| crystal | space group | case | functional | result | observed |
|---|---|---|---|---|---|
| rock-salt LaO | Fm-3m | - | DFT-PBEsol | unit-cell parameter a 5.098 Å | a = 5.144 Å (rock salt, phase prepared at high pressure) |
| In5Al3P2Sb6 | Pm | N substituting for P (next to 3 Al and 1 In), 1 in 4 | DFT-PBEsol | unit-cell parameter a 8.773 Å; b 4.339 Å; unit-cell edge length c 12.09 Å; average nearest-neighbor distance at the 4-coordinate dopant site 2.075 Å; volumetric strain based on volume per atom -3.691 % | - |
| zinc-blende ZnSe | F-43m | - | DFT-PBEsol | unit-cell parameter a 5.637 Å | a = 5.669 Å (cubic) |
| C14 TaCo2 | P63/mmc | - | DFT-PBE | unit-cell parameter a 4.765 Å; unit-cell edge length c 7.742 Å; mass density 13.04 g/cm3; mean nearest-neighbour (NN) spacing 2.503 Å; smallest interatomic separation 2.358 Å | a = 4.838, c = 7.835 Å (C14); TaCo2 (α, MgZn2 type, P63/mmc): density 12.73 g/cm³ (X-ray density, X-ray diffraction) |
| alpha-Si3N4 | P31c | O substituting for N (site 2 of 4), 1 in 16 | DFT-PBE | unit-cell parameter a 7.882 Å; unit-cell edge length c 5.647 Å; average nearest-neighbor distance at the 3-coordinate dopant site 1.834 Å; volumetric strain based on volume per atom 1.467 % | - |
| trigonal C5Si | P3m1, #156 | point defect As_C (site 5 of 5), +0.75% biaxial strain in the (0001) plane (cubic {111}), 1 in 45 substituted | DFT-PBEsol | unit-cell parameter a 2.735 Å; unit-cell edge length c 6.857 Å; average nearest-neighbor distance at the 3-coordinate dopant site 1.905 Å; volumetric strain based on volume per atom 1.692 % | - |
| stannite Cu2ZnGeSe4 | I-42m | - | DFT-r2SCAN | unit-cell parameter a 5.580 Å; unit-cell edge length c 11.20 Å | a = 5.606 Å (reported as stannite, Cu/Zn disorder likely, X-ray diffraction) |
| trigonal In2Ga3YN6 | P3m1, #156 | point defect C_N (site 1 of 6), doped with 5.56% carbon | DFT-PBEsol | unit-cell parameter a 3.391 Å; unit-cell edge length c 16.68 Å; average nearest-neighbor distance at the 4-coordinate dopant site 2.082 Å; volumetric strain based on volume per atom 0.467 % | - |
| cubic LiMgPdHg | F-43m, #216 | - | DFT-PBE | unit-cell parameter a 6.515 Å; mass density 8.126 g/cm3; mean nearest-neighbour (NN) spacing 2.821 Å; smallest interatomic separation 2.821 Å | - |
| trigonal HfZrCN | P3m1, #156 | point defect W_Zr, doped with 11.1% tungsten | DFT-PBE | unit-cell parameter a 3.201 Å; unit-cell edge length c 5.516 Å; average nearest-neighbor distance at the 6-coordinate dopant site 2.232 Å; volumetric strain based on volume per atom -1.287 % | - |
| orthorhombic CdInAlO4 | Imma, #74 | - | DFT-r2SCAN | unit-cell parameter a 6.009 Å; b 6.370 Å; unit-cell edge length c 8.888 Å | - |
| ferroelectric orthorhombic hafnium oxide | - | point defect Cu_Hf, on 1 of 8 sublattice sites | DFT-r2SCAN | unit-cell parameter a 5.204 Å; b 4.967 Å; unit-cell edge length c 5.035 Å; average nearest-neighbor distance at the 7-coordinate dopant site 2.145 Å; volumetric strain based on volume per atom -1.309 % | - |
| trigonal In3AsSb2 | P3m1, #156 | - | DFT-PBEsol | unit-cell parameter a 4.512 Å; unit-cell edge length c 11.06 Å | - |
| trigonal Ta2NbC3 | P-3m1, #164 | point defect Mn_Ta, on 1 of 8 sublattice sites | DFT-PBEsol | unit-cell parameter a 3.126 Å; unit-cell edge length c 7.672 Å; average nearest-neighbor distance at the 6-coordinate dopant site 2.165 Å; volumetric strain based on volume per atom -1.442 % | - |
| cubic Pd3Li | Pm-3m, #221 | - | DFT-PBE | unit-cell parameter a 3.879 Å; mass density 9.279 g/cm3; mean nearest-neighbour (NN) spacing 2.743 Å; smallest interatomic separation 2.743 Å | - |
| FeAlF5 | Immm | - | DFT-PBEsol | unit-cell parameter a 3.587 Å; b 6.200 Å; unit-cell edge length c 7.487 Å; mass density 3.546 g/cm3; mean nearest-neighbour (NN) spacing 1.829 Å; smallest interatomic separation 1.794 Å | a = 3.557, b = 6.203, c = 7.429 Å (diffraction, on the paper's own axes) |
| gallium telluride | - | 2D sheet | DFT-PBE | unit-cell parameter a 4.130 Å; height difference Δz between the highest and lowest atoms 5.024 Å | - |
| hexagonal Hf3Nb2Al3 | P63/mcm, #193 | point defect Zr_Nb, on 1 of 8 sublattice sites | DFT-PBEsol | unit-cell parameter a 8.033 Å; unit-cell edge length c 5.306 Å; average nearest-neighbor distance at the 8-coordinate dopant site 2.795 Å; volumetric strain based on volume per atom 0.869 % | - |
| orthorhombic InGa2N3 | Cmc21, #36 | point defect Mg_In, on 1 of 4 sublattice sites | DFT-PBEsol | unit-cell parameter a 3.246 Å; b 17.15 Å; unit-cell edge length c 5.349 Å; average nearest-neighbor distance at the 4-coordinate dopant site 2.084 Å; volumetric strain based on volume per atom -1.611 % | - |
| fluorite-type titanium hydride | - | point defect W_Ti, on 1 of 16 sublattice sites | DFT-r2SCAN | unit-cell parameter a 4.407 Å; average nearest-neighbor distance at the 8-coordinate dopant site 1.876 Å; volumetric strain based on volume per atom -0.165 % | - |
| trigonal Cd2AsBr | P3m1, #156 | - | DFT-PBEsol | unit-cell parameter a 4.163 Å; unit-cell edge length c 7.058 Å | - |
| monoclinic Fe4CoPt2Ni | Cm, #8 | - | DFT-PBEsol | unit-cell parameter a 8.093 Å; b 3.695 Å; unit-cell edge length c 7.288 Å; β angle of the conventional unit cell 116.7 ° | - |
| trigonal Mg2SSe | P3m1, #156 | - | DFT-PBE | unit-cell parameter a 4.150 Å; unit-cell edge length c 6.679 Å; mass density 2.661 g/cm3; mean nearest-neighbour (NN) spacing 2.498 Å; smallest interatomic separation 2.466 Å | - |
| HfZrS3Se | P3m1 | P substituting for Se (next to 3 Hf), 1 in 6 | PBE+D3(BJ) | unit-cell parameter a 3.635 Å; unit-cell edge length c 23.03 Å; average nearest-neighbor distance at the 3-coordinate dopant site 2.552 Å; volumetric strain based on volume per atom -1.515 % | - |
| rhombohedral antimony trisulfide | R-3m, #166 | - | PBE+D3(BJ) | unit-cell parameter a 3.880 Å; unit-cell edge length c 27.16 Å | - |
| trigonal InGa3Te4 | P3m1, #156 | - | PBE+D3(BJ) | unit-cell parameter a 4.140 Å; unit-cell edge length c 16.75 Å | - |
| Hf6C5N | C2/m | Zr substituting for Hf (next to 5 C and 1 N), 16.7% Zr | DFT-PBEsol | unit-cell parameter a 16.91 Å; b 3.256 Å; unit-cell edge length c 5.638 Å; average nearest-neighbor distance at the 6-coordinate dopant site 2.313 Å; volumetric strain based on volume per atom 0.635 % | - |
| cubic TaMnRuAl | F-43m, #216 | - | DFT (LDA) | unit-cell parameter a 5.996 Å | - |
| TiTa7Al2C6 | P3m1 | N substituting for C (site 2 of 6), 16.7% N | DFT-r2SCAN | unit-cell parameter a 3.117 Å; unit-cell edge length c 24.10 Å; average nearest-neighbor distance at the 6-coordinate dopant site 2.200 Å; volumetric strain based on volume per atom -0.407 % | - |
| stannite-type Cu2ZnGeTe4 | - | - | DFT-r2SCAN | unit-cell parameter a 6.032 Å; unit-cell edge length c 11.97 Å | a = 5.999 Å (reported as stannite, Cu/Zn disorder likely, X-ray diffraction) |
| tetragonal Pt2AgZn | P4/mmm, #123 | point defect Au_Ag, on 1 of 8 sublattice sites | DFT-PBE | unit-cell parameter a 2.866 Å; unit-cell edge length c 7.594 Å; average nearest-neighbor distance at the 12-coordinate dopant site 2.889 Å; volumetric strain based on volume per atom 0.040 % | - |
| rock-salt SnTe | Fm-3m | - | DFT-PBEsol | unit-cell parameter a 6.275 Å; mass density 6.622 g/cm3; mean nearest-neighbour (NN) spacing 3.137 Å; smallest interatomic separation 3.137 Å | a = 6.33 Å, density 6.51 g/cm³ (NaCl structure) |